DFT results

formula & space group & system & functional & remark & result & experimental value \\
\hline
zirconium silicon sulfide & No. 129 & (001)-plane biaxial strain: -2.4% & DFT (PBE) & - & volume 17 Å³ per atom & unstrained ZrSiS (P4/nmm): volume = 16.95 Å³/atom (diffraction) \\
Hg2SSe & P63mc & - & DFT (PBE) & - & formation energy per atom -0.2 eV atom⁻¹ & - \\
GaTlSSe & - & free-standing 2D crystal & HSEsol & doubtful & VBM depth below vacuum 5.8 eV & - \\
ordered InGa0.5Al0.5O3 & No. 187 & - & DFT (PBEsol) & - & bulk modulus B 192 GPa & - \\
bismuth dioxide & No. 136 & - & TPSS & - & calculated band gap 0.0 eV & BiO2 (monoclinic, C2/c): optical gap = 2.0 eV (powder, UV-Vis diffuse reflectance) \\
yttrium monoxide & No. 216 & (110)-plane biaxial strain: +2% & SCAN & - & N(E) within ~0.2 eV of E_F 0.772 states/eV per atom; mean carrier speed at the Fermi energy 3.876 10⁵ m/s & - \\
ordered Cd0.25Hg0.75Se & No. 215 & under biaxial strain of -1.5% in the (001) plane, other dimensions fixed & DFT-LDA & - & strain energy 4.904 meV per atom; average in-plane stress (σ_xx + σ_yy)/2 (tensile > 0) -1.928 GPa & - \\
ordered Sc0.8In0.2N & No. 166 & - & DFT (PBE) & - & volume 12 Å³ per atom & - \\